Formula, Symmetry, Case, Functional, Computed VBM–CBM gap [eV], measured
γ-CuI, -, -, DFT-PBE, 1.05, band gap 2.95 eV (298 K)
β-Sn, I4_1/amd, pressurized to 8 GPa, DFT-PBE, 0.00, "Sn (I41/amd) at ambient pressure: band gap 0 eV (a metal, no gap)"